Calculated properties

We ran PBE0@PBE on CaBi2O4 (Cmcm) and found that its computed smallest direct gap is 2.940 eV.
We ran HSEsol on Al2Ga4P3As3 (P1) (-2% uniaxial strain along [010]) and found that its computed smallest direct gap is 2.149 eV.
When CuAu-ordered InGaP2 (P-4m2) is calculated with HSE06, the computed smallest direct gap is 1.884 eV. In the lab, Ga0.5In0.5P (alloy, F-43m) shows a band gap of 1.9 eV (298 K, direct, random alloy (disordered Ga/In)).
We ran PBE on ordered AlP0.25Sb0.75 (Pmm2, no. 25) ((001) plane strained biaxially by +2%) and found that its computed smallest direct gap is 0.668 eV.
When Pb2SSe (P4/mmm) is calculated with optB88-vdW, the computed smallest direct gap is 0.519 eV. Measurements on PbS0.5Se0.5 (alloy, Fm-3m) find a band gap of 0.33 eV (300 K).
When ordered Ge0.25Si0.75O2 (P3, no. 143) (external pressure of 1.5 GPa) is calculated with r²SCAN, the computed smallest direct gap is 5.582 eV.
When ordered InP0.8As0.2 (Imm2, no. 44) (uniaxial strain ε = +3% along [010]) is calculated with PBE0, the computed smallest direct gap is 1.366 eV.
When an ultrathin sheet of WSSe is calculated with PW91, the computed smallest direct gap is 1.678 eV.
When Sc2YLaO6 (P4/mmm, no. 123) is calculated with HSEsol, the computed smallest direct gap is 4.004 eV.
We ran GW (G₀W₀@PBE) on vacancy-ordered double perovskite cesium hexachlorotitanate (external pressure of 6 GPa) and found that its computed smallest direct gap is 4.523 eV.
We ran PBE0 on Zn5SSe2Te2 (Imm2, no. 44) and found that its computed smallest direct gap is 2.637 eV.
We ran AM05 on GaHgSeTe (C2, no. 5) (same cell size and shape as InGaSeTe) and found that its computed smallest direct gap is 1.296 eV.
When Ti2Si3C5 (P3m1, no. 156) is calculated with PBE, the computed smallest direct gap is 1.152 eV.
When double perovskite MoZnBa2O6 is calculated with HSE06, the computed smallest direct gap is 3.559 eV.
We ran GW (G₀W₀@PBE) on zinc-blende boron arsenide and found that its computed smallest direct gap is 4.148 eV. When it is measured, the smallest direct gap is 4.12 eV (298 K, ellipsometry).
When GeSi2 (P-3m1) (-1.2% uniaxial strain along [1-100]) is calculated with PBE, the computed smallest direct gap is 1.209 eV.
When HfSi2O6 (C222, no. 21) ((100) plane strained biaxially by -1.6%) is calculated with WC, the computed smallest direct gap is 5.436 eV.
We ran B3PW91 on SnSSe (P21/m, no. 11) ((100) plane strained biaxially by +0.8%) and found that its computed smallest direct gap is 2.038 eV.
When zinc silicon nitride (P3m1, no. 156) ((11-20) plane strained biaxially by +3%) is calculated with HSE06@PBE, the computed smallest direct gap is 1.659 eV.
We ran PBE0+D3(BJ) on Ta2YLuO8 (C2, no. 5) (same cell size and shape as LaYTa2O8) and found that its computed smallest direct gap is 6.567 eV.
We ran GLLB-SC on ZnSiO3 (Ibam) (+1% uniaxial strain along [010]) and found that its computed smallest direct gap is 6.636 eV.
We ran HSE06@PBE on ZrHfGe2O8 (I-4, no. 82) (+3% (100) biaxial strain, out-of-plane dimension fixed) and found that its computed smallest direct gap is 5.487 eV.
We ran PBEsol on ordered In0.2Al0.8P (R3m, no. 160) and found that its computed smallest direct gap is 1.871 eV.
We ran mBJ on MgO2 (R-3m) (+5.4% shear strain between [1-100] and [0001]) and found that its computed smallest direct gap is 4.764 eV. Measurements on MgO2 (Pa-3) find an optical gap of 4.41 eV (nanostructure, UV-Vis absorption).